Simulation summary

GGA-PBE run on CuPt-ordered InGaP2 (space group R3m), +1.5% biaxial strain in the (0001) plane finished: strain normal to the (0001) plane = -0.711 %
r²SCAN run on CoNiCuIn (space group F-43m) (remark: doubtful) finished: volume = 13.4 Å³/atom
GGA-PBEsol run on Cd7ZnSe8 (space group P3m1) finished: lattice constant a = 4.262 Å, lattice constant c = 27.98 Å, density = 5.599 g/cm³, mean distance to the nearest neighbour = 2.599 Å
r²SCAN run on NbTiN2 (space group P4/mmm) finished: volume = 10.2 Å³/atom
GGA-PBEsol run on hafnium silicate (space group P4/mmm) finished: formation energy = -2.53 eV/atom; vs expt.: HfSiO4 (I41/amd): formation enthalpy -2050 kJ/mol (powder, 298 K, drop solution calorimetry)
GGA-PBEsol run on WMoSe4, 2D sheet, +1.2% uniaxial strain in its plane, at right angles to a shortest lattice vector finished: energy relative to the unstrained cell = 1.451 meV/atom, uniaxial stress, positive in tension = 1.376 N/m
GGA-PBE run on Mo2FeB2 (space group P4/mbm), +1% uniaxial strain along [100] finished: net magnetic moment = 0.37 μB/atom
GGA-PBEsol run on MgS3 (space group Pmm2) (remark: doubtful) finished: density of states within about 0.2 eV of the Fermi level = 0.132 states/eV per atom
PBEsol+D3(BJ) run on Al4SbAs3 (space group P-43m), -1.5% uniaxial strain along [001] finished: hole mass (harmonic mean over directions) = 0.206 m_e, energy relative to the unstrained cell = 1.079 meV/atom, uniaxial stress, positive in tension = -0.937 GPa
GGA-PBE run on FePtP (space group P-62m) finished: density of states within about 0.2 eV of the Fermi level = 0.830 states/eV per atom, spin polarisation near the Fermi level = -40.56 %, largest spin moment on one atom = 2.462 μB
DFT-LDA run on Sc2VN3 (space group P-3m1), +3.6% uniaxial strain along [11-20], other dimensions held finished: density of states within about 0.2 eV of the Fermi level = 0.297 states/eV per atom, uniaxial stress, positive in tension = 16.54 GPa
GGA-PBEsol run on NiAs-type TiAs (space group P63/mmc), +0.8% biaxial strain in the (0001) plane finished: calculated band gap = 0.00 eV